Simulation summary

According to DFT-PBEsol, the (001) facet of MoFeP [Pnma] (13.3 Å thick) (remark: doubtful) has a work function of 4.34 eV.
According to DFT-PBE, a (110) film of BaMg2N2 (about 11 Å thick (on the ordered crystal's own axes), with Ca for the outermost Ba) (remark: doubtful) has a work function of 3.33 eV.
At the DFT-PBEsol level, the (110) facet of L10 NiZn (7.5 Å thick) shows a work function of 4.61 eV.
At the MS2 level, a sheet of TaS2 [R-3m] (4 layers) shows a work function of 5.20 eV. Experiment gives TaS2 (P63/mmc) a work function of 5.6 eV.
At the AM05 level, the (0001) facet of Mg$_{3}$Au [P6$_{3}$/mmc] (12.8 Å thick) shows a work function of 3.21 eV.
According to DFT-PBE, the (001) surface of rock-salt HfN [Fm-3m] (13.6 Å film) has a work function of 2.25 eV. Experiment gives HfN (Fm-3m) a work function of 3.7 eV.
At the DFT-PBE level, the (100) surface of AgCuNiSn [Pmn21] (6.7 Å film) shows a work function of 4.60 eV.
At the DFT-r2SCAN level, the (110) facet of ordered Hf$_{0.5}$Zr$_{0.5}$C [P4/mmm] (4.6 Å thick) (remark: doubtful) shows a work function of 2.91 eV.
According to DFT (LDA), a 2D sheet of MoSeTe [Pm] (2 monolayers) (remark: doubtful) has a work function of 4.92 eV.
According to DFT (LDA), the (001) facet of B20 nickel monosilicide [P2$_{1}$3] (11.2 Å thick) has a work function of 4.84 eV. In experiments on NiSi (Pnma), the work function is 4.7 eV.
At the r2SCAN+rVV10 level, the (111) facet of alpha-elemental chromium (11.4 Å thick) shows a work function of 4.25 eV. In the lab, Cr (Im-3m) shows a work function of 4.4 eV (Richardson-Dushman fit, thermionic emission).
At the DFT-PBEsol level, a 2D sheet of Pb$_{3}$Si$_{2}$C$_{3}$ (remark: doubtful) shows a work function of 4.21 eV.
According to DFT-PBE, the (001) surface of CoCu2 [I4/mmm] (5.6 Å film) has a work function of 4.66 eV.
According to DFT-PBE, the (101) facet of dizirconium silicide [I4/mcm] (8.2 Å thick) has a work function of 2.87 eV.
At the vdW-DF-C09 level, a 2D sheet of NbSTe [R3m] (1 monolayer) (remark: doubtful) shows a work function of 5.28 eV.
According to DFT-PBEsol, a (110) film of RuRhAl2 (about 10 Å thick, with Si for the outermost Al) has a work function of 5.01 eV.
At the DFT-PBE level, a slab cut parallel to the (10-10) plane of dititanium monoxide (roughly 10 Å in thickness, outermost Ti sites occupied by Co) shows a work function of 3.76 eV.
According to DFT (LDA), the (100) surface of BaCu2As2 [I4/mmm] (10.5 Å film) has a work function of 4.12 eV.
According to DFT-PBE, the (010) facet of monoclinic copper difluoride (7.0 Å thick) (remark: doubtful) has a work function of 7.33 eV.
According to DFT-PBEsol, the (100) facet of MnFeCo [I4mm] (7.0 Å thick) has a work function of 4.03 eV.
At the DFT-PBE level, the (001) facet of fcc nickel (19.3 Å thick) shows a work function of 4.91 eV. When it is measured, the work function is 5.22 eV ((001) face).
At the DFT-PBEsol level, a 2D sheet of ordered Sn$_{1.5}$Ge$_{1.5}$H (fluorine replacing the outermost hydrogen) shows a work function of 6.69 eV.
According to DFT-r2SCAN, the (110) facet of RuNiAl$_{3}$ [I4mm] (8.6 Å thick) has a work function of 4.65 eV.
According to DFT-PBEsol, a slab cut parallel to the (010) plane of ordered Ta$_{0.25}$Nb$_{0.75}$Ru (~12 Å thick, indexed on the ordered crystal's axes) has a work function of 4.47 eV.